| compound | space group | system | functional | remark | calculated lowest direct bandgap [eV] | experiment |
|---|---|---|---|---|---|---|
| Sc2YLaO6 | I-42m, no. 121 | (110) plane strained biaxially by +1.5% | rSCAN | - | 3.520 | - |
| PbSiC2 | P3m1 | -1.5% biaxial strain in the (10-10) plane | HSE06@PBE | - | 1.555 | - |
| Ga5AlN6 | Cm | +2.4% biaxial strain in the (001) plane | HSE06@PBE | - | 2.942 | - |
| NaLiO | P4/nmm, no. 129 | - | GW (G₀W₀@LDA) | - | 5.964 | - |
| HgPbS2 | R3m, no. 160 | - | HSE06@PBE | - | 1.656 | - |
| VTaSe5 | Pm, no. 6 | - | GW (G₀W₀@PBE) | - | 1.082 | - |
| zinc-blende ZnTe | - | under uniaxial strain of +3% in the [110] direction | DFT-PBE | - | 0.947 | unstrained ZnTe (F-43m): band gap 2.26 eV (bulk) |
| SrH2 | Pnma | on the lattice of BaH2 | optB88-vdW | - | 3.801 | - |
| Cs2IBr | Fm-3m, no. 225 | - | PBEsol0 | - | 5.863 | - |
| rutile germanium dioxide | P42/mnm, no. 136 | - | GW (G₀W₀@PBE) | - | 3.631 | band gap 4.6 eV (rutile) |
| TiCd2GeO6 | R3, no. 146 | (0001) plane strained biaxially by +2% | PBE+U | - | 2.155 | - |
| GaInY2O6 | P-6m2, no. 187 | +1.2% shear deformation between [11-20] and [0001] | DFT (LDA) | - | 2.372 | - |
| Ba2LiNaP2 | P-62m, no. 189 | - | HSE06@PBE | - | 1.587 | - |
| aluminum antimonide | F-43m, no. 216 | biaxially strained by +2.4% in the (111) plane, cell otherwise fixed | DFT-PBE | - | 0.817 | unstrained AlSb (F-43m): smallest direct gap 2.15 eV |
| HfGeO4 | Cmmm | +1% biaxial strain in the (001) plane | HSE06@PBE | - | 3.515 | - |
| beta-silicon nitride | - | under uniaxial strain of +2.4% in the [1-100] direction | DFT-PBE | - | 4.563 | unstrained Si3N4 (c (cubic), Fd-3m): band gap 4.8 eV |
| ZrSi7C8 | P3m1 | - | GLLB-SC | - | 1.466 | - |
| W2STe3 | P3m1, no. 156 | - | PBE0 | - | 1.638 | - |
| iodine pentoxide | P21/c, no. 14 | (010) plane strained biaxially by +3% | HSE06@PBE | - | 4.135 | - |
| Li2AsPS6 | Cm, no. 8 | (100) plane strained biaxially by +3% | HSE06@PBE | - | 2.882 | - |
| GaIn2Bi3Se6Te3 | - | sheet | DFT-PBEsol | - | 0.916 | - |
| zinc-blende MnN | F-43m | - | DFT-PBE | doubtful: the gap is so narrow that the bands may be crossed or inverted | 0.418 | - |
| GaAlO3 | Cm, no. 8 | - | HSE06@PBE | - | 4.876 | GaAlO3 (alloy, R-3c): band gap 6.45 eV (film, XPS energy-loss onset) |
| HfSeTe | - | sheet | HSEsol | - | 1.291 | - |
| GeSi2O6 | C2 | - | DFT-HSE06 | - | 6.918 | - |
| HfTiPb2O6 | P4/mmm, no. 123 | at 4 GPa | DFT-r2SCAN | - | 2.010 | - |
| AgK5Te3 | P-62m, no. 189 | - | DFT-HSE06 | - | 1.951 | - |
| PbBeSSe | P3m1, no. 156 | - | HSE06@PBE | - | 1.288 | - |
| Sn2S3Se | P3m1 | -1% biaxial strain in the (0001) plane | PBE0@PBE | - | 2.701 | - |
| Lu2GaAlO6 | Cm | - | HSE06@PBE | - | 5.209 | - |
| HZO | Pc, no. 7 | under uniaxial strain of +0.5% in the [100] direction | PBE0@PBE | - | 6.479 | - |
| cadmium selenate | Cmcm, no. 63 | - | HSE06@PBE | - | 3.756 | - |